DFT results

When Mn₂VPO₇ in Cm, No. 8 is calculated with PET-OMat-S (machine-learned potential), the volume is 12.5 Å³/atom. We ran Stillinger-Weber (force field) on CdZn₅Te₃Se₃ in Cm, No. 8 and found that its volume is 26.4 Å³/atom. We ran Stillinger-Weber (force field) on Cd₂HgZn₂SeS₄ in Cm, No. 8 and found that its volume is 23.5 Å³/atom. When Ag2LuB6 in Cmmm is calculated with PBEsol, the volume is 10.3 Å³/atom. We ran r²SCAN+rVV10 on ordered PbSe₀.₅S₀.₅ in P4/mmm, No. 123 and found that its volume is 27.5 Å³/atom. When Ni₆Al₇In₂ in R3, No. 146 is calculated with PET-OMat-S (machine-learned potential), the volume is 14.7 Å³/atom. We ran LDA on TiSnSi₈C₁₀ in Pm, No. 6 and found that its volume is 10.9 Å³/atom. We ran SevenNet-0 (machine-learned potential) on CaPbTi₂O₆ in Pmm2, No. 25 and found that its volume is 13.7 Å³/atom. When orthorhombic diantimony triselenide is calculated with PET-OMat-S+D3(BJ) (machine-learned potential), the volume is 26.4 Å³/atom. Experimentally, it has a volume of 27.09 Å³/atom (diffraction). When dilithium cyanamide in I4/mmm, No. 139 is calculated with PET-OMat-S (machine-learned potential), the volume is 11.9 Å³/atom. Experiment gives it a volume of 11.78 Å³/atom (diffraction). When ordered Ge₁.₅Sn₁.₅N₄ in C2, No. 5 is calculated with PBEsol, the volume is 12.9 Å³/atom. We ran PBEsol on m-zirconium(IV) oxide and found that its volume is 11.6 Å³/atom. Measurements on it find a volume of 11.72 Å³/atom (diffraction). When InAl₄GaN₆ in Cm, No. 8 is calculated with MACE-MPA-0 (machine-learned potential), the volume is 11.6 Å³/atom. We ran SevenNet-l3i5 (machine-learned potential) on ordered Sc₀.₇₅In₀.₂₅N in Cmmm, No. 65 and found that its volume is 12.0 Å³/atom. We ran PBE on LiC in Immm, No. 71 and found that its volume is 11.7 Å³/atom. As measured, it has a volume of 11.99 Å³/atom (diffraction). We ran LDA on BaSrZrSnO₆ in F-43m, No. 216 and found that its volume is 13.8 Å³/atom. When Si₃GeS₄Se₄ in P1, No. 1 is calculated with PET-OMAD-S+D3(BJ) (machine-learned potential), the volume is 22.1 Å³/atom. When ZnBi2Se4 in R-3m is calculated with PBEsol+D3, the volume is 24.8 Å³/atom. When PtCu₄ in Immm, No. 71 is calculated with MEAM (force field), the volume is 12.5 Å³/atom. When Sr4SeS3 in Pm-3m is calculated with PBE, the volume is 28.7 Å³/atom. When Ti₃Co₂PdGe₃ in Amm2, No. 38 is calculated with SevenNet-0 (machine-learned potential), the volume is 14.4 Å³/atom. We ran PBEsol on rock-salt lutetium monoselenide in Fm-3m, No. 225 and found that its volume is 21.4 Å³/atom. Experiment gives it a volume of 21.67 Å³/atom (diffraction). We ran Stillinger-Weber (force field) on CdHgSTe in P3m1, No. 156 and found that its volume is 29.1 Å³/atom. We ran MACE-MPA-0+D3(BJ) (machine-learned potential) on Hf₄ZrTi₃S₁₆ in P-3m1, No. 164 and found that its volume is 20.8 Å³/atom.